{"formula": "CaZnBr2", "sg": "R-3m", "xc": "PET-OMat-S (machine-learned potential)", "volume [Å³/atom]": 40.5}
{"formula": "MoSi2-type Au2Al", "sg": "I4/mmm", "xc": "DFT-r2SCAN", "volume [Å³/atom]": 16.4}
{"formula": "tetragonal Bi2Ga3CuSe2", "sg": "P-4m2", "xc": "DFT-PBEsol", "volume [Å³/atom]": 26.4}
{"formula": "SnPbGe3Si3", "sg": "Pm", "xc": "WC", "volume [Å³/atom]": 25.0}
{"formula": "hexagonal VNbN2", "sg": "P-6", "xc": "DFT-r2SCAN", "volume [Å³/atom]": 9.7}
{"formula": "BaLaZnNbO6", "sg": "P1", "xc": "DFT-HSE06", "volume [Å³/atom]": 13.2}
{"formula": "cubic La4Se3S", "sg": "Pm-3m", "xc": "DFT-r2SCAN", "volume [Å³/atom]": 27.8}
{"formula": "trigonal Cr6O", "sg": "P-31m", "xc": "DFT-r2SCAN", "volume [Å³/atom]": 10.7}
{"formula": "Mg4CdZnO6", "sg": "P-3m1", "xc": "SevenNet-0+D3(BJ) (machine-learned potential)", "volume [Å³/atom]": 10.1}
{"formula": "Ba3V2O8", "sg": "R-3m", "case": "-0.5% biaxial strain in the (0001) plane", "xc": "r2SCAN+SOC", "volume [Å³/atom]": 15.8, "measured": "unstrained Ba3V2O8 (R-3m): volume 15.70 Å³/atom (diffraction)"}
{"formula": "Ag2SnPbBr6", "sg": "Cm", "case": "-1% biaxial strain in the (001) plane", "xc": "DFT-r2SCAN", "volume [Å³/atom]": 36.5}
{"formula": "monoclinic Li3Cs2At5", "sg": "C2/m", "case": "+1.2% biaxial strain in the (100) plane", "xc": "DFT-r2SCAN", "volume [Å³/atom]": 43.3}